Simulation summary

formula, symmetry, system, theory, remark, result, measured
Cu2 Ge1 Mg1 Te4, #42, -, HSEsol, -, computed energy band gap 0.82 eV, -
Ga2 Ti1, #65, +2.4% uniaxial deformation along [010], r²SCAN, -, computed energy band gap 0.00 eV, -
VRh3, Pm-3m, -0.8% biaxial strain in the (001) plane, LDA, "doubtful: the average over energy may be far from the value at the Fermi level itself, and can even change the other way", electronic DOS in a window of about ±0.2 eV centered on the Fermi energy 0.606 states/eV per atom, -
BaHfP2O8, P-3m1, -, SCAN, -, computed lowest direct bandgap 5.226 eV, -
α-NbO2, I41/a, -1% biaxial strain in the (001) plane, rev-vdW-DF2, -, computed energy band gap 0.53 eV, unstrained NbO2 (I41/a): band gap = 0.88 eV
Mg1 Mn4 S4 Te1, #119, -, PBEsol, -, volume 22.7 Å³ per atom, -
Co1 Ge1 Ni3 Si1, #156, at 9 GPa, MS2, -, electronic DOS in a window of about ±0.2 eV centered on the Fermi energy 0.538 states/eV per atom, -
CeN, Fm-3m, +0.5% biaxial strain in the (111) plane, r²SCAN, -, lattice parameter a 5.046 angstrom; D_calc 7.969 g/cm3; mean NN distance 2.523 angstrom; minimum distance from N to its nearest neighbors 2.523 angstrom; maximum distance from N to its first-shell neighbors 2.523 angstrom; (111) out-of-plane strain -0.409 %, "unstrained CeN (NaCl type, Fm-3m): a = 5.01 Å (structure type probable); unstrained CeN (cubic, Fm-3m): density = 8.09 g/cm³ (theoretical)"
Co1 Cu4 Nb1, #216, -, r2SCAN+rVV10, "doubtful: a missing or small moment may come from starting with too little spin, or none", volume 12.1 Å³ per atom, -
Ag3 Au1 In8, #87, -, PBEsol, -, volume 21.8 Å³ per atom, -
Eu3SnZnTe5, R3m, at 0.5 GPa, PBEsol, -, spin polarisation in the vicinity of the Fermi level 93.00 %; largest on-site spin moment 6.845 Bohr magnetons, -
Co1 Ru4 Ti2 W1, #12, -, PBEsol, -, electronic DOS in a window of about ±0.2 eV centered on the Fermi energy 1.267 states/eV per atom, -
tetragonal ZnV2O4, -, under biaxial strain of +3% in the (001) plane, SOGGA, -, electronic DOS in a window of about ±0.4 eV centered on the Fermi energy 0.696 states/eV per atom; largest on-site spin moment 1.521 Bohr magnetons, "unstrained ZnV2O4 (I41/amd): ordered moment = 0.65 μB (for V, 1.8 K, neutron powder diffraction)"
Cr1 Ni3 Ti4, #123, -, AM05, doubtful: it includes the strain energy of another functional's geometry, formation energy -0.28 eV per atom, -
Co1 Fe1 Mn1 Pt1, #44, -1.2% uniaxial deformation along [100], SevenNet-l3i5 (machine-learned potential), -, volume 12.0 Å³ per atom, -
Au5 Ca1 Si2, #71, +1% uniaxial deformation along [010], r²SCAN, -, lattice parameter a 4.245 angstrom; b-axis length 7.208 angstrom; length of lattice vector c 9.977 angstrom; D_calc 11.76 g/cm3; mean NN distance 2.512 angstrom; minimum distance from Ca to its nearest neighbors 3.298 angstrom, -
Ag1 Co1 Cu6, #10, -, r²SCAN, -, magnetic moment per atom 0.23 μB/atom, -
GaAl3NAs3, P3m1, -, r²SCAN, -, formation energy -0.51 eV per atom, -
Ca4 Mg1 Te5, #166, at 1.5 GPa, HSE06, -, volume 30.1 Å³ per atom, -
Cu4In2Al2S6TeSe, P1, at 2 GPa, PBEsol, -, volume 20.2 Å³ per atom, -
ScZn3AlO6, R3m, -, HSE06, -, formation energy -2.42 eV per atom, -
Al1 C2 Cr2 Ti1, #194, +1% uniaxial deformation along [0001], HSE06, -, computed energy band gap 0.00 eV, -
Ba2 Mn1 O6 Te1, #123, -, PBEsol, -, volume 13.5 Å³ per atom, Ba2 Mn1 O6 Te1 (Fm-3m): volume = 13.91 Å³/atom (diffraction)
Mg6Zn4CdSi, Cmmm, -, PBEsol, -, softest optical mode frequency at q = 0 (negative if unstable) 53.10 cm-1, -
Hf5Al2N3, R-3m, -, HSE06, doubtful: it includes the strain energy of another functional's geometry, formation energy -1.26 eV per atom, -
Al1 Fe2 Ir2 Sn1 Ti2, #115, -2% uniaxial deformation along [110], HISS, -, magnetic moment per atom 0.12 μB/atom, -
Cd2SeTe, P-4m2, +3% uniaxial strain along [100], r2SCAN+SOC, -, directionally averaged hole effective mass (harmonic mean) 0.170 m_e, -
Pr1 Rb1 Se2, #166, at 1.5 GPa, PBEsol, -, magnetic moment per atom 0.50 μB/atom, -
Ba1 In6 Mg2 Sr1, #21, -, r²SCAN, -, maximum distance from Ba to its first-shell neighbors 3.962 angstrom, -
Ag1 B2 F8 Pt1, #164, -, optB88-vdW, -, computed energy band gap 0.00 eV, -
Cd6 Cu1, #148, -, PBEsol, doubtful: it relaxed to a cell whose proportions differ from the given one's by over 8%, electronic DOS in a window of about ±0.2 eV centered on the Fermi energy 0.340 states/eV per atom, -
Ag2 Au1 Sb4, #12, under biaxial strain of -0.5% in the (001) plane, r²SCAN, -, maximum distance from Au to its first-shell neighbors 2.919 angstrom; (001) out-of-plane strain 0.679 %, -